Simulation summary

Q: What does HSE06 hybrid DFT give for C15 ScAl2 (space group Fd-3m)?
A: The volume per atom is 18.1 Å³ per atom.

Task: estimate the PBE0@PBE result for HfSn3O8 (space group Cmmm) ((100) plane strained biaxially by -1.5%).
Answer: theoretical Eg 4.65 eV

Task: estimate the GGA-PBEsol result for Mg2SeTe (space group P-4m2).
Answer: volume per atom 29.6 Å³ per atom

Q: What does r2SCAN meta-GGA give for NbNi4Pd2Zn (space group P-4m2)?
A: The N(E) within ~0.2 eV of EF is 0.704 states/eV per atom.

Q: What does MS-B86bl give for NiAuAl4 (space group P3m1) (remark: doubtful)?
A: The N(E) within ~0.2 eV of EF is 0.358 states/eV per atom.

Q: What does HSE06 hybrid DFT give for VMoF6 (space group I4/mmm) (remark: doubtful)?
A: The magnetic moment per atom is 0.12 μB per atom.

Q: What does r2SCAN meta-GGA give for Ca4P2HBr (space group R-3m)?
A: The theoretical Eg is 1.85 eV.

Task: estimate the GGA-PBEsol result for LaRuSn (space group P4/nmm).
Answer: volume per atom 24.4 Å³ per atom

Q: What does BEEF-vdW give for MgVI4 (space group P2/m)?
A: The volume per atom is 36.6 Å³ per atom.

Task: estimate the MACE-MPA-0 (machine-learned potential) result for Ba4WSnO8 (space group P4/mmm).
Answer: G_VRH 48.27 GPa, Hill-averaged Young's modulus 123.2 GPa, elastic constant C11 159.0 GPa, elastic constant C12 45.23 GPa, elastic constant C13 63.53 GPa and elastic constant C33 165.6 GPa

Q: What does PET-OMat-S (machine-learned potential) give for L12 TiCo3 ((110) plane strained biaxially by +3%)?
A: The volume per atom is 11.9 Å³ per atom.
In the lab, unstrained TiCo3 (Pm-3m) shows a volume of 11.38 Å³/atom (diffraction).

Task: estimate the GGA-PBEsol result for Cd5SeTe4 (space group I-4) (+6.75% shear strain between [110] and [001]).
Answer: direction-averaged hole mass mh (harmonic mean) 0.149 m0, energy relative to the unstrained structure 9.482 meV per atom and stress in shear 1.364 GPa

Task: estimate the r2SCAN0 result for Cu2NbVO6 (space group R3).
Answer: theoretical Eg 2.36 eV

Task: estimate the DFT-LDA result for V2Sn2S3Se5 (space group P3m1) (no spin) (remark: doubtful: it includes the strain energy of another functional's geometry).
Answer: energy relative to the ferromagnetically initialized configuration 53.37 meV per V atom

Task: estimate the GGA-PBEsol result for CdZn4SeTe4 (space group Imm2).
Answer: G_VRH 22.28 GPa, Hill-averaged Young's modulus 58.30 GPa, Voigt-Reuss-Hill Poisson ratio ν_VRH 0.308, aggregate compressional wave velocity VP 3.742 km/s and aggregate shear-wave velocity VS 1.971 km/s

Q: What does HSE06 hybrid DFT give for In5GaAlN7 (space group R3m) (uniaxially strained by -0.5% along [0001])?
A: The theoretical Eg is 1.69 eV.